Q: What does DFT-PBE give for Al3 Ge1 La1 (P4/mmm)?
A: The cell volume per atom is 21 Å³ per atom.

Task: estimate the r²SCAN+rVV10 result for F2 Li11 O12 Ta3 (C2/m).
Answer: cell volume per atom 9 Å³ per atom

Task: estimate the vdW-DF-cx result for YTeCl (P21/m).
Answer: cell volume per atom 33 Å³ per atom

Task: estimate the DFT-PBE result for Ge2 Pt2 Sr1 (I4/mmm).
Answer: cell volume per atom 21 Å³ per atom

Task: estimate the DFT-r2SCAN result for Ca2 H13 Y3 (C2/m).
Answer: cell volume per atom 10 Å³ per atom

Task: estimate the DFT-r2SCAN result for Pt1 Sn1 Y1 (P-62m).
Answer: cell volume per atom 22 Å³ per atom

Q: What does r²SCAN+rVV10 give for B2 Co2 Y1 (I4/mmm)?
A: The cell volume per atom is 12 Å³ per atom.
Experimentally, it has a volume of 11.84 Å³/atom (diffraction).

Q: What does vdW-DF3-opt2 give for Br6 Ca2 Zn1 (P-31m)?
A: The cell volume per atom is 30 Å³ per atom.

Task: estimate the r²SCAN+rVV10 result for Ge3 Hf2 Se1 (Cmcm).
Answer: cell volume per atom 18 Å³ per atom

Q: What does r²SCAN+rVV10 give for Cr3Si-type Nb3Rh?
A: The cell volume per atom is 17 Å³ per atom.
In experiments on Nb3Rh (Pm-3n), the volume is 16.73 Å³/atom (diffraction).

Q: What does DFT-r2SCAN give for Ge1 La1 Rh1 (P4/nmm)?
A: The cell volume per atom is 22 Å³ per atom.

Q: What does DFT-r2SCAN give for F6 Hf1 Pb1 (Cmme)?
A: The cell volume per atom is 14 Å³ per atom.

Q: What does HSE06+D3 give for Ge1 O3 Sn1 (R-3)?
A: The cell volume per atom is 14 Å³ per atom.

Q: What does HSE06+D3 give for Br1 Cl1 Nb1 (F-43m)?
A: The cell volume per atom is 21 Å³ per atom.

Q: What does DFT-r2SCAN give for Al4 C3 N1 V8 (P-3m1)?
A: The cell volume per atom is 12 Å³ per atom.

Task: estimate the vdW-DF-cx result for Li2PdCl6 (R-3).
Answer: cell volume per atom 21 Å³ per atom